Computed values

A 2D sheet of Mo$_2$SeS$_3$ (uniaxially strained by +1.6% along a shortest lattice vector) was studied in DFT (PBE), where its average electron effective mass equals 0.47 m0.

wurtzite ZnO (P63mc) was studied in DFT (PBE), where its bulk elastic modulus equals 129 GPa. When ZnO (P63mc) is measured, the bulk modulus is 143 GPa.

Within SevenNet-0 (machine-learned potential), Sn$_2$Zn$_3$Cu (Pmm2, no. 25) (remark: doubtful: it relaxed to a cell whose proportions differ from the given one's by over 8%) is found to have a lowest optical-branch frequency at the BZ center (negative for an imaginary mode) of 18.32 cm^-1.

Within DFT (PBE), ScMn6Sn6 (P6/mmm) is found to have a volume of 17.4 Å³ per atom.

AgCu2Sn (Pmm2) was studied in LAK (remark: doubtful: it includes the strain energy of another functional's geometry), where its ΔH$_f$ equals 0.21 eV atom⁻¹.

Within DFT (PBE), Ni$_3$PtSiGe$_3$ (Pm, no. 6) (biaxial ε$_∥$ = -3.6%, (001) plane) is found to have a N(E) within ~0.2 eV of E$_F$ of 0.378 states/eV per atom.

CuLiO (I4/mmm, no. 139) ([110]–[001] shear strain: +1.12%) was studied in PET-OMAD-S+D3(BJ) (machine-learned potential), where its strain energy equals 0.083 meV/atom and its shear stress component equals 0.244 GPa.

ScBN$_2$ (P3m1, no. 156) was studied in DFT (r2SCAN), where its ΔH$_f$ equals -0.84 eV atom⁻¹.

Within r2SCAN+SOC, Ni2AsSb (P-6m2) (at 4 GPa) is found to have a N(E) within ~0.2 eV of E$_F$ of 0.417 states/eV per atom and an average Fermi velocity of 6.429 10⁵ m/s.

Within DFT (PBEsol), AuO$_2$ (Fm$\bar{3}$m, no. 225) is found to have a N(E) within ~0.2 eV of E$_F$ of 0.793 states/eV per atom, an average Fermi velocity of 3.375 10⁵ m/s and a relative total energy (Fd$\bar{3}$m phase taken as zero) of 154.0 meV/atom.

Within DFT (r2SCAN), L12 Au$_3$Ni is found to have a volume of 15.8 Å³ per atom.

Within DFT (PBEsol), NbTa (Cmmm, no. 65) is found to have a lattice parameter a of 3.272 angstrom, a b-axis length of 4.649 angstrom, a c of 4.633 angstrom, a ρ$_{calc}$ of 12.91 g/cm^3 and a mean nearest-neighbour distance of 2.836 angstrom.

PdHfSi$_2$ (Pmma, no. 51) was studied in DFT (PBE), where its ΔH$_f$ equals -0.52 eV atom⁻¹.

InAl2Sb2As (Imm2) was studied in PET-OMat-S (machine-learned potential), where its volume equals 29.8 Å³ per atom.

Within DFT (PBE), CrLa$_2$O$_6$ (I$\bar{4}$2m, no. 121) (biaxial ε$_∥$ = -1%, (001) plane) is found to have a strain energy of 1.407 meV/atom and an average in-plane stress (σ$_{xx}$ + σ$_{yy}$)/2 (tensile > 0) of -1.259 GPa.

NbTaLi$_2$O$_6$ (R$\bar{3}$, no. 148) was studied in DFT (r2SCAN), where its bulk elastic modulus equals 154 GPa.